* beta-RuP4 [P-1]: HSEsol calculated band-gap energy 1.91 eV [lab value: band gap = 0.64 eV (h, triclinic, powder, 400 to 550 K, thermal gap, twice the resistivity activation energy, resistivity vs temperature)]
* NaB₁₅ [Imma], on the r2SCAN structure: HLE17 calculated band-gap energy 0.47 eV
* K₂Mn(SO₄)₂·2H₂O [P1̄], on the r2SCAN+U structure: TASK calculated band-gap energy 5.58 eV
* orthorhombic ZnAs: r²SCAN0 calculated band-gap energy 1.74 eV [lab value: band gap = 0.9 eV (diffuse reflectance)]